Computed values

formula & space group & case & measured & functional & remark & ω$_{max}$(Γ) [1/cm] \\
\hline
Mg4N & Pm-3m & - & - & PBE+D2 & without LO-TO splitting & 453 \\
high tridymite (silica) & - & ε = +1.6% along [0001], all other strain components zero & unstrained SiO2 (P42/mnm): highest zone-centre phonon 966.2 cm⁻¹ (Raman) & non-SCC DFTB (tight binding) & without LO-TO splitting & 1250 \\
Ba1 Hf1 O6 Sc2 & P4/mmm, #123 & - & - & SevenNet-0 (machine-learned potential) & without LO-TO splitting & 838 \\
Ge1 Si14 Sn1 & P-42m, #111 & - & - & PET-OMAD-S (machine-learned potential) & without LO-TO splitting & 487 \\
SrBaOsO4 & I4mm & - & - & MACE-MPA-0 (machine-learned potential) & without LO-TO splitting & 660 \\
Ge1 Si3 & P-4m2, #115 & +3.6% equibiaxial strain in (100) & Si0.75Ge0.25 (diamond-type random alloy, Fd-3m): highest zone-centre phonon 502 cm⁻¹ (film, 300 K, Raman scattering) & PET-OMAD-S (machine-learned potential) & without LO-TO splitting & 462 \\
Nb1 O4 Tl1 & Cmmm, #65 & - & - & DFT-PBE & without LO-TO splitting & 715 \\
BaMgTi2O6 & R3m & - & - & DFT-PBEsol & without LO-TO splitting & 823 \\